Simulation summary

[DFT-LDA] InAl2PAs2 (I-4m2): bulk modulus B_0 = 75 GPa
[r2SCAN+D3(BJ)-ATM] Ag2ScF5 (Immm): softest optical mode frequency at q = 0 (negative if unstable) = 72.79 cm-1, orientationally averaged electronic relative permittivity ε_r,∞ = 2.837, n_∞ (orientational average) = 1.684
[SG4] Cd2Zn4S3Te3 (P3m1): heat of formation = -0.43 eV atom⁻¹
[r2SCAN+rVV10] MoW3S8 (P-6m2): calculated minimum direct band gap = 1.862 eV [experimental value: Mo0.25W0.75S2 (alloy, P63/mmc): optical gap = 1.9 eV (1 layer, reflectance contrast at room temperature)]
[PET-OMat-S (machine-learned potential)] Ga2AlBP4 (P3m1): mean atomic volume = 18.5 Å^3/atom
[PET-OMAD-S (machine-learned potential)] AlGeSb (P-3m1): elastic modulus C44 = 23.50 GPa, ν_VRH = 0.273, Vickers hardness (empirical model) = 3.968 GPa, v_L (polycrystal) = 4.354 km s⁻¹, polycrystalline transverse sound velocity = 2.433 km s⁻¹, Debye temperature from elastic constants = 266.8 K
[r2SCAN meta-GGA] Y2Se3 (C2/m): mean atomic volume = 28.9 Å^3/atom
[DFT-LDA] Fe3GaSi2 (P6/mmm): electronic density of states near the Fermi level (within about 0.4 eV) = 0.612 states/eV per atom, largest on-site spin moment = 1.442 μB